Simulation summary

Compound, Space group, Theory, Result, measured
Nb4CTe5, "C2/m, #12", r2SCAN meta-GGA, "ħω_p (intraband, unscreened) 2.27 eV; lowest principal unscreened plasma frequency 1.76 eV; lowest plasmon frequency 19.09 eV; solar absorptance at zero transmittance 54 %; T_vis of a 10 nm film 30 %; spectral width of the hyperbolic regime 0.00 eV", -
Mg4Sn5, "I4/mmm, #139", r2SCAN meta-GGA, "ħω_p (intraband, unscreened) 6.78 eV; lowest principal unscreened plasma frequency 6.11 eV; lowest plasmon frequency 12.99 eV; −ε′/ε″ (633 nm) 1.1; solar absorptance at zero transmittance 17 %; T_vis of a 10 nm film 12 %", -
FeCoRh2, "P4/mmm, #123", r2SCAN meta-GGA, reflection dip wavelength λ_dip 550 nm; reflectance at the dip minimum 56 %, -
MnPd5Cu2, I4/mmm, r2SCAN meta-GGA, NN Mn–Pd separation 2.68 Å; NN Pd–Cu separation 2.68 Å; shortest Pd–Pd distance 2.68 Å, -
Mn3V2Si3O12, P-1, r2SCAN+U shifted to the HSE06 gap, long-wavelength limit of the optical refractive index n∞ 1.85; ε∞ 3.43; index of refraction at 589 nm 1.88; Abbe coefficient 34; direct optical absorption onset E_onset at 1 μm⁻¹ 3.18 eV; calculated absorption threshold measured from the band-gap energy 0.19 eV, -
C10H8Br2CdN2, "C2/c, #15", r2SCAN+rVV10, atomic volume 12 Å3/atom, "volume = 12.56 Å³/atom (294 K, diffraction)"
Cu2Au8Ge, Immm, r2SCAN meta-GGA, E_form 0.1 eV/atom, -
Pd2PtCu3, "Cmmm, #65", r2SCAN meta-GGA, absorptive part of the interband relative permittivity at 3 eV 11; absorptive part of the interband relative permittivity at 5 eV 5.6, -